Sn2InPd8 [Immm], neutral Pd antisite on the Sn site (PdSn), 33-atom cell, from the pure elements | HSE (remark: doubtful: it includes the strain energy of another functional's geometry) | formation energy E_f 2.7 eV
CoCsF3 [P63/mmc] | GGA-PBEsol | cell volume per atom 17 Å³ per atom; vs experiment: CoCsF3 (R-3m): volume 16.69 Å³/atom (diffraction)